First-principles data

[DFT-PBEsol] ordered Ge0.4Si0.6 [No. 8], point defect In_Si (site 3 of 6), site fraction 1/18: lattice constant a = 13.07 Å, lattice constant b = 3.928 Å, lattice constant c = 9.632 Å, mean distance from the doped site to its 4 nearest neighbours = 2.543 Å, change in volume per atom = 1.829 %
[DFT-PBEsol] Ni3Sn [Pmmn]: volume = 12.4 Å³ per atom [measured: Ni3Sn (Fm-3m): volume 13.37 Å³/atom (diffraction)]
[DFT-PBEsol] diruthenium phosphide [No. 225]: density of states within about 0.4 eV of the Fermi level = 1.121 states/eV per atom
[LAK] PdSeS [P21/c] (remark: doubtful: so small a gap may close between the k-points): calculated band gap = 0.04 eV [measured: PdSeS (PdS2 type): band gap 0.65 eV]
[PW91] ordered In0.5Ga0.5P [No. 156], point defect V_P^0 (site 1 of 6), 36-site supercell, all Δμ = 0 relative to the elemental phases (remark: doubtful: it includes the strain energy of another functional's geometry): formation energy = 2.22 eV
[MACE-MPA-0 (machine-learned potential)] cesium palladium selenide (Cs2Pd3Se4) [No. 69]: volume = 30.2 Å³ per atom
[DFT-PBEsol] Al3As2Sb (1 0 0) [No. 44], film 4.1 angstroms in thickness: surface energy = 0.60 J/m²
[DFT-PBE] Pd6BiSb3Se4 [Cm]: volume = 21.7 Å³ per atom